Simulation summary

Compound & Symmetry & Method & Remark & Result & observed \\
\hline
La$_{2}$H$_{2}$Te$_{2}$SeS & Pm & RPA@r2SCAN & doubtful: it includes the strain energy of another functional's geometry & formation enthalpy -1.16 eV/atom & - \\
KLaPo2 & P63/mmc & DFT (r2SCAN) & - & C$_{13}$ 14.35 GPa; C$_{33}$ 37.22 GPa; C$_{44}$ 13.36 GPa; VRH Poisson's ratio 0.260; longitudinal wave speed c$_{L}$ in a polycrystal 2.667 km s⁻¹; polycrystalline transverse sound velocity 1.518 km s⁻¹ & - \\
Ti$_{2}$Ge$_{5}$C$_{7}$ & R3m & DFT (r2SCAN) & - & m$_{h}$* (harmonic average over directions) 0.513 m_0 & - \\
monoclinic La3Y2LuSb3Bi3 & Cm, no. 8 & DFT (PBEsol) & without LO-TO splitting & top zone-centre optical mode 159 cm-1 & - \\
MgMoN$_{2}$ & P6$_{3}$mc & PBEsol+SOC & doubtful: the gap is so narrow that the bands may be crossed or inverted & calculated VBM–CBM gap 0.08 eV & - \\
BeHg$_{4}$S$_{5}$ & I-4 & MS1 & - & formation enthalpy -0.31 eV/atom & - \\
CoNiZnSn & F-43m & PBEsol+SOC & - & density of states N(E) averaged over approximately E$_{F}$ ± 0.2 eV 0.738 states/eV per atom; highest spin magnetic moment among all atomic sites 0.442 Bohr magnetons; max. abs. orbital moment on a single atom 0.039 Bohr magnetons & - \\
Rb$_{4}$SeTe & R-3m & DFT (PBEsol) & - & formation enthalpy -1.02 eV/atom & - \\
SrAg$_{2}$GaGe & I4mm & r2SCAN+D3(BJ)-ATM & - & formation enthalpy -0.36 eV/atom & - \\
Cd$_{2}$Hg$_{4}$Se$_{5}$S & Cm & Stillinger-Weber (force field) & - & compression modulus 54 GPa & - \\
AlGaV2O8 & Cm & DFT (r2SCAN) & - & cell volume per atom 11.0 Å3/atom & - \\
SnCu & R-3m & DFT-LDA & - & cell volume per atom 17.8 Å3/atom & SnCu (P63/mmc): volume = 19.33 Å³/atom (diffraction) \\